PET-OMat-S (machine-learned potential) gives CoCu in P2/m (remark: without LO-TO splitting) a highest optical phonon frequency at Γ of 266 cm⁻¹.

PBEsol gives a neutral gallium-on-indium antisite (site 1 of 2) in In₂Ga₃N₅ in R3m, #160 (30-atom cell) an average outward relaxation of the first-neighbor shell around the defect of -0.158 Å and a maximum host-atom displacement Δr_max of 0.177 Å.

PBE predicts that PbSiGe2 in P3m1 has an E_form of 0.26 eV per atom.

PBE gives a neutral sulfur vacancy defect (next to 3 W) in TaWS₂Se₂ in P3m1, #156 (24-atom cell) a density of states N(E) averaged over approximately E_F ± 0.4 eV of 0.402 states/eV per atom.

r2SCAN gives a slab cut parallel to the (100) plane of Ni₂GeSi (about 9 Å thick, with Pd for the outermost Ge) a density of states N(E) averaged over approximately E_F ± 0.2 eV of 0.486 states/eV per atom.

PW91 predicts that CoPt₂Ni₂(010) in Imm2, #44 (7.2 Å film) (remark: doubtful: it includes the strain energy of another functional's geometry) has an E_surf of 1.94 J/m².

r2SCAN+D3(BJ) predicts that LuGaO₃(112̄0) in R3c, #161 (10.8 Å film) has an E_vac − E_CBM of 3.49 eV.

LDA predicts that a neutral O interstitial in MnV2O6 in C2/m (27-atom cell, from the pure elements) (remark: doubtful: it includes the strain energy of another functional's geometry) has a defect formation enthalpy ΔH_f of 0.93 eV.

PBE gives alpha-TeO2 in P41212 a calculated E_g^dir of 2.853 eV. In the lab, it shows a smallest direct gap of 3.79 eV (alpha-TeO2 (paratellurite), powder, diffuse reflectance spectroscopy).

PBEsol predicts that rutile ZnF2 in P42/mnm has a static k value of 8.1.

PBEsol gives tin incorporated on the indium sublattice (site 1 of 2) in In₃GaP₄ in Amm2, #38 (8.33% Sn) a lattice parameter a of 4.081 Å, a lattice constant b of 8.237 Å, a unit-cell edge length c of 11.51 Å, an average nearest-neighbor distance at the 4-coordinate dopant site of 2.542 Å and a lattice volume change on a per-atom basis of 0.687 %.

PBE+D3 predicts that InP3O9 in Cc has a mean atomic volume of 13.0 Å^3/atom. In the lab, it shows a volume of 13.12 Å³/atom (diffraction).

PBE predicts that tetragonal rutile stannic oxide(100) (7.3 Å film) has an E_surf of 1.06 J/m².

PBE gives Zn₅S₃Te₂(100) in C2, #5 (17.8 Å film) a VBM depth below vacuum of 5.22 eV.

r2SCAN gives CdZnSe₂(112̄0) in P3m1, #156 (10.3 Å film) an E_vac − E_CBM of 3.96 eV.

PET-OMat-S (machine-learned potential) predicts that Ni₃RuAl₄ in Im3̄m, #229 has an arithmetic mean of the Voigt and Reuss shear moduli of 79.44 GPa, a modulus of elasticity (Hill average) of 206.4 GPa, a max. Γ phonon freq. (computed cell) of 389.4 cm⁻¹, an excess enthalpy over a mechanical mixture of Pm3̄m RuAl and Pm3̄m NiAl of -27.66 meV/atom, an isotropic Poisson ratio (VRH) of 0.299 and a v_L (polycrystal) of 6.570 km/s.

LDA gives oxygen incorporated on the chlorine sublattice in zirconium nitride chloride in R3̄m, #166 (1 in 8) (remark: doubtful) a total magnetization of the cell of 0.157 Bohr magnetons and a largest single-site spin moment (m_max) of 0.039 Bohr magnetons.

PBEsol gives magnesium cyanamide in C2/m, #12 a lattice parameter a of 5.638 Å, a lattice constant b of 3.255 Å, a unit-cell edge length c of 5.079 Å, a density of 2.468 g/cm^3, a ⟨d_NN⟩ of 1.471 Å and a mean nearest-neighbour (NN) distance of magnesium for a coordination number of 6 of 2.192 Å.

PBEsol gives the (100) surface of Ga3Al2AsSb4 in Imm2 (6.4 Å film) (remark: doubtful: the cell's symmetry or starting geometry may have kept it from a lower structure) a ⟨d_NN⟩ of 2.598 Å, a film thickness (nucleus to nucleus) of 4.887 Å and a smallest interatomic separation of 2.453 Å.

PBEsol gives aluminium oxide(112̄0) in R3̄, #148 (9.6 Å film) a VBM depth below vacuum of 7.34 eV.

PBE gives a slab cut parallel to the (112̄0) plane of PdAu (about 7 Å thick ({110} on the underlying cubic axes), with Pt for the outermost Pd) a work function Φ of 5.07 eV.

r2SCAN gives HgZnSeTe(112̄0) in P3m1, #156 (8.6 Å film) an E_surf of 0.20 J/m².

PET-OMat-S (machine-learned potential) predicts that gold in Im3̄m, #229 has a single-crystal elastic constant C11 of 139.2 GPa, a single-crystal elastic constant C12 of 140.6 GPa and a single-crystal elastic constant C44 of 44.52 GPa.

PET-OMAD-S+D3(BJ) (machine-learned potential) gives WMoSe₄ in C2/m, #12 a mean atomic volume of 18.7 Å^3/atom.

PBE+D3 gives an atomically thin sheet of In₂SeS in P3̄m1, #164 (3 layers) (remark: doubtful) an E_vac − E_CBM of 4.84 eV.

PBE predicts that potassium incorporated on the ytterbium sublattice in YbMg₂SbBi in P3m1, #156 (16.7% K) has a lattice parameter a of 4.736 Å, a unit-cell edge length c of 7.679 Å, an average nearest-neighbor distance at the 6-coordinate dopant site of 3.413 Å and a lattice volume change on a per-atom basis of 1.683 %.

PBEsol gives W₄Mo₃ in I4/mmm, #139 a lowest zone-center optical phonon frequency (negative if imaginary) of 83.31 cm⁻¹.

LDA predicts that mercury incorporated on the aluminum sublattice in rock-salt aluminum arsenide in Fm3̄m, #225 (1 in 16) has a density of states N(E) averaged over approximately E_F ± 0.4 eV of 0.415 states/eV per atom.

LDA predicts that a sheet of Zr2Se3S in Cm (1 layer) has an E_vac − E_CBM of 5.55 eV.

rSCAN gives silicon incorporated on the gallium sublattice (site 2 of 3) in Ga₃AsP₂ in P2₁, #4 (1 in 12) (remark: doubtful: it includes the strain energy of another functional's geometry) a substitution energy of 1.51 eV.

revPBE predicts that a neutral As-on-Sb antisite in In2GaAs2Sb in P3m1 (24-atom cell, from the pure elements) (remark: doubtful: it includes the strain energy of another functional's geometry) has a defect formation enthalpy ΔH_f of -0.68 eV.

revPBE predicts that Na₂CuAgCo₄O₈ in P1̄, #2 has an E_form of -0.87 eV per atom.